{"formula": "FeB2", "sg": "Pnma, no. 62", "case": "(100) surface plane, spin polarization neglected", "xc": "r2SCAN meta-GGA", "E_surf [J/m²]": 2.9}
{"formula": "Ga-1212 (GaCu2YSr2O7)", "case": "(301) surface plane", "xc": "r2SCAN meta-GGA", "remark": "may be polar", "E_surf [J/m²]": 1.3}
{"formula": "Ir3Zr7", "sg": "P6_3mc, no. 186", "xc": "r2SCAN meta-GGA", "mass density [g/cm3]": 9.52, "energy relative to competing phases [meV/atom]": 28, "cohesive energy (E_coh) [eV atom⁻¹]": 6.78, "N(E_F) [per eV per atom]": 0.85}
{"formula": "Co2Si3", "sg": "Pcca, no. 54", "xc": "r2SCAN meta-GGA", "V/N [Å^3/atom]": 12}
{"formula": "NiPSe3", "sg": "C2/m, no. 12", "xc": "r2SCAN+rVV10", "formation energy [eV atom⁻¹]": -0.3}
{"formula": "B1 SrO", "xc": "r2SCAN+rVV10", "total magnetic moment per atom [μB/atom]": 0.0}
{"formula": "In2Au2Sr", "sg": "Pnma, no. 62", "xc": "DFT (PBEsol)", "formation energy [eV atom⁻¹]": -0.6}
{"formula": "zircon-type YAsO4", "sg": "I4_1/amd, no. 141", "xc": "r2SCAN meta-GGA", "formation energy [eV atom⁻¹]": -2.6}
{"formula": "HfZnN2", "sg": "P3m1, no. 156", "xc": "r2SCANh", "calculated direct band gap [eV]": 3.67, "calculated energy gap including spin-orbit interaction [eV]": 3.28, "mass density [g/cm3]": 9.39, "energy relative to competing phases [meV/atom]": -73}
{"formula": "MoV3O6", "sg": "Pna2_1, no. 33", "xc": "r2SCAN+U", "V/N [Å^3/atom]": 11}
{"formula": "tetragonal Ru2Si3", "sg": "P-4c2, no. 116", "xc": "G0W0@r2SCAN", "minimum direct gap from r²SCAN-based G₀W₀ [eV]": 0.78, "difference between the direct and fundamental band gaps (G0W0 from r2SCAN) [eV]": 0.00, "experiment": "band gap 0.44 eV (tetragonal (high-temperature), high-temperature phase, from resistivity, resistivity vs temperature)"}
{"formula": "Ta5Sr3O15", "sg": "P4/mbm, no. 127", "case": "double counting: following, bands: pbesol, kelvin: 600", "xc": "PBEsol+DMFT at 600 K with no U on the anions, paramagnetic", "DMFT-calculated electronic gap of the paramagnet [eV]": 0.0, "DFT+DMFT mass enhancement factor": 1.06, "Sommerfeld parameter γ per f.u. in dynamical mean-field theory (DMFT) [mJ/(mol K²)]": 6.4, "largest persistent on-site moment along one axis in the paramagnetic DMFT solution [μB]": 0.07, "maximum instantaneous local moment along a single axis (DMFT) [μB]": 1.43}
{"formula": "hP12-WB2", "sg": "P63/mmc", "xc": "the RPA on the bulk modulus (on r2SCAN's orbitals)", "bulk modulus K calculated within the RPA [GPa]": 329, "experiment": "bulk modulus 349 GPa (powder, ultrasonic)"}
{"formula": "Ga2Ta3N", "sg": "P4_132, no. 213", "xc": "r2SCAN meta-GGA", "V/N [Å^3/atom]": 14}
{"formula": "Al4BaS7", "sg": "Pmn2_1, no. 31", "xc": "HSE06 hybrid DFT", "calculated direct band gap [eV]": 4.38, "mass density [g/cm3]": 2.81, "energy relative to competing phases [meV/atom]": 11}
{"formula": "MnCoCa3O6", "sg": "C2/c, no. 15", "xc": "r2SCAN+U", "largest atomic magnetic moment [μB]": 2.58, "net magnetization [T]": 0.00, "energy of the lowest non-ferromagnetic order relative to the ferromagnetic state [meV per magnetic atom]": -7}
{"formula": "wolframite-type MoMnO4", "xc": "r2SCAN+U", "mass density [g/cm3]": 5.20, "energy relative to competing phases [meV/atom]": -78, "experiment": "MoMnO4 (C2/m): density 4.05 g/cm³"}
{"formula": "Sc5Ge3", "sg": "P63/mcm", "xc": "r2SCAN meta-GGA", "formation energy [eV atom⁻¹]": -0.9}
{"formula": "Ti2MnMgO6", "sg": "R3, no. 146", "xc": "HSE06 hybrid DFT", "calculated direct band gap [eV]": 3.39}
{"formula": "NiGeO2", "sg": "P21/c", "xc": "r2SCAN+U", "mass density [g/cm3]": 5.01, "energy relative to competing phases [meV/atom]": 283}
{"formula": "BiAgBr4", "sg": "P2/m, no. 10", "xc": "r2SCAN+rVV10", "mass density [g/cm3]": 5.67, "energy relative to competing phases [meV/atom]": 16, "cohesive energy (E_coh) [eV atom⁻¹]": 2.61}
{"formula": "Cu2GeSeS2", "sg": "Cmc2_1, no. 36", "xc": "r2SCAN meta-GGA", "mass density [g/cm3]": 4.91, "energy relative to competing phases [meV/atom]": 16, "cohesive energy (E_coh) [eV atom⁻¹]": 3.71}
{"formula": "VInO4-I", "xc": "DD-RSH-CAM with spin-orbit coupling", "calculated difference between the lowest direct and fundamental band gaps (E_dir − E_g) in DD-RSH-CAM [eV]": 0.10}
{"formula": "Ni5Se4O12Br2", "sg": "P-1, no. 2", "xc": "r2SCAN+U", "calculated bandgap energy [eV]": 3.3}
{"formula": "Zn5SeS4", "sg": "I-4m2", "xc": "the RPA on the bulk modulus (on r2SCAN's orbitals)", "bulk modulus K calculated within the RPA [GPa]": 75.2}
{"formula": "FeMn2Ge3", "sg": "Cmmm, no. 65", "xc": "r2SCAN meta-GGA", "V/N [Å^3/atom]": 15}
{"formula": "Mn2InSn", "sg": "I4mm", "xc": "r2SCAN meta-GGA", "calculated bandgap energy [eV]": 0.0}
{"formula": "FeMnP2", "sg": "P2_1/m, no. 11", "xc": "r2SCAN meta-GGA", "K_0 [GPa]": 141}
{"formula": "IrAl2O6", "sg": "P321, no. 150", "case": "(10-11) surface plane", "xc": "r2SCAN meta-GGA", "valence band maximum below the vacuum level [eV]": 6.6}
{"formula": "CsPO2F2", "sg": "Pnma", "xc": "r2SCAN meta-GGA", "formation energy [eV atom⁻¹]": -2.7}
{"formula": "PdAg2P2O7", "sg": "C2/c, no. 15", "xc": "r2SCAN+rVV10", "V/N [Å^3/atom]": 13, "experiment": "volume 13.71 Å³/atom (293 K, diffraction)"}
{"formula": "Sn4Ga2Mn6Zr", "sg": "P6/mmm, no. 191", "xc": "r2SCAN meta-GGA", "largest atomic magnetic moment [μB]": 3.63, "net magnetization [T]": 0.00, "Fermi-level spin polarization magnitude [%]": 0.00, "energy of the lowest non-ferromagnetic order relative to the ferromagnetic state [meV per magnetic atom]": -16}